SnCs2GeBr3Cl3 (space group Pmmm), +3% biaxial strain in the (001) plane, other dimensions held by PBEsol → ⟨σ∥⟩ (tension positive) 1.676 GPa
Sn4Pt (space group Ccce), +3% uniaxial strain along [001], other dimensions held by r2SCAN (remark: doubtful: the k-mesh, or the interpolation on it, may be too coarse) → strain-induced change in total energy 8.477 meV/atom, uniaxial normal stress (compression negative) 3.692 GPa
InLi3Se2 (space group Cmme) by PBEsol → cell length a 7.372 Å, unit-cell parameter b 9.569 Å, c-axis length 10.00 Å, theoretical density 2.763 g/cc, nearest-neighbor distance averaged over all atoms 2.490 Å, shortest Li–neighbor distance in the first coordination shell 2.413 Å
Ga7Cs (space group R-3m), -1% uniaxial strain along [0001] by PBEsol → D(E) averaged from about 0.4 eV below to about 0.4 eV above EF 0.192 states/eV per atom, strain-induced change in total energy 0.783 meV/atom, uniaxial normal stress (compression negative) -0.894 GPa
WCoP (space group Pnma), -0.5% uniaxial strain along [010] by AM05 → D(E) averaged from about 0.4 eV below to about 0.4 eV above EF 0.613 states/eV per atom
TiZrBa2O6 (space group Pmm2), -2.25% biaxial strain in the (001) plane, other dimensions held by AM05 (remark: doubtful: it includes the strain energy of another functional's geometry) → strain-induced change in total energy -4.556 meV/atom
SnSi11 (space group C222) by AM05 → D(E) averaged from about 0.4 eV below to about 0.4 eV above EF 0.368 states/eV per atom
RhFeSc (space group Imma) by PET-OMat-S (machine-learned potential) → lowest optical-branch frequency at the BZ center (negative for an imaginary mode) 107.6 cm^-1
WSnS2Se2 (space group P3m1) by rVV10 → compression modulus 42 GPa
MgCd2Zn3O6 (space group Cm), +3% uniaxial strain along [001] by MACE-MPA-0 (machine-learned potential) → strain-induced change in total energy 3.029 meV/atom, uniaxial normal stress (compression negative) 2.417 GPa
TaTi2N3 (space group P-6m2) by r2SCAN → magnetic moment per atom 0.31 μB per atom
Ag2O (space group Fm-3m) by PET-OMAD-S (machine-learned potential) → elastic stiffness constant C11 134.9 GPa, elastic stiffness constant C12 91.39 GPa, elastic stiffness constant C44 -6.85 GPa
WC-type NbN (space group P-6m2) by PBE → cell length a 2.954 Å, c-axis length 2.875 Å, theoretical density 8.169 g/cc, nearest-neighbor distance averaged over all atoms 2.231 Å, minimum distance from Nb to any other atom 2.231 Å; vs experimental value: a = 2.94, c = 2.79 Å (diffraction); NbN (B1 (NaCl), Fm-3m): density = 8.43 g/cm³
IrTi5Hf2Si8 (space group Pm), +2.4% biaxial strain in the (010) plane by r2SCAN → d_max from Si to its first coordination shell 3.102 Å, strain perpendicular to the (010) plane -1.891 %
Lu4PN3 (space group Pm-3m) by PBE → formation energy per atom -1.49 eV per atom
GaInNAs (space group P3m1), +3% uniaxial strain along [0001] by r2SCAN+rVV10 → D(E) averaged from about 0.2 eV below to about 0.2 eV above EF 0.110 states/eV per atom
B2 AlNi, -1% uniaxial strain along [111] by LDA → lowest optical-branch frequency at the BZ center (negative for an imaginary mode) 317.2 cm^-1
NbTaLi2O6 (space group R-3), -3.6% uniaxial strain along [0001] by PBEsol → directional harmonic mean hole mass ⟨1/mh*⟩⁻¹ 0.767 m0, strain-induced change in total energy 9.426 meV/atom, uniaxial normal stress (compression negative) -7.524 GPa
PbMg3S4 (space group R3m), at 2 GPa by PBE → cell length a 4.029 Å, c-axis length 42.30 Å, theoretical density 3.420 g/cc, nearest-neighbor distance averaged over all atoms 2.483 Å, shortest Pb–neighbor distance in the first coordination shell 2.751 Å, d_max from Pb to its first coordination shell 3.013 Å
GaIn3As4 (space group P3m1) by MACE-MPA-0 (machine-learned potential) → shear modulus (VRH average) 23.57 GPa, Young's modulus E in the Hill approximation 61.53 GPa, elastic stiffness constant C11 83.13 GPa, elastic stiffness constant C12 42.48 GPa, elastic stiffness constant C13 28.63 GPa, elastic stiffness constant C33 108.8 GPa
InScAl2N4 (space group P3m1), at 9 GPa by PBE → cell length a 3.275 Å, c-axis length 10.56 Å, theoretical density 4.566 g/cc, nearest-neighbor distance averaged over all atoms 1.942 Å, shortest In–neighbor distance in the first coordination shell 2.071 Å, d_max from In to its first coordination shell 2.152 Å
Co2NiRu (space group P4/mmm), at 6 GPa by PBE → atomic volume 11.5 Å³/atom
3R-MoSe2 (space group R3m) by HSE06@PBE → calculated min. direct gap 2.025 eV; vs experimental value: MoSe2 (2H, P63/mmc): smallest direct gap = 1.69 eV (single crystal, 77 K, A exciton series limit, E perpendicular to c, exciton absorption series)
rutile GeO2, +0.8% biaxial strain in the (001) plane by LDA → strain perpendicular to the (001) plane -0.488 %